Compound  Symmetry  observed  Method  Remark  Volume [Å³ per atom]
zircon-type ytterbium phosphate  -  volume 11.52 Å³/atom (diffraction)  RPBE  -  12.6
inyoite (CaB3O3(OH)5·4H2O)  -  -  revPBE+D3  -  8.3
cubic cesium lead chloride  -  volume 35.22 Å³/atom (diffraction)  rVV10  -  36.6
NASICON-type RbTi2(PO4)3  -  volume 12.97 Å³/atom (295 K, diffraction)  r2SCAN meta-GGA  -  13.2
double perovskite Ba2YbTaO6  -  volume 14.77 Å³/atom (diffraction)  r2SCAN0  -  14.6
Sr(NO3)2  Pa-3  volume 13.29 Å³/atom (173 K, diffraction)  r2SCAN0  -  12.9
antimony tetroxide  #33  volume 12.83 Å³/atom (diffraction)  r2SCAN meta-GGA  -  13.0
cubanite (CuFe2S3)  -  volume 18.58 Å³/atom (diffraction)  r2SCAN+D3  D3 may have made this false  18.0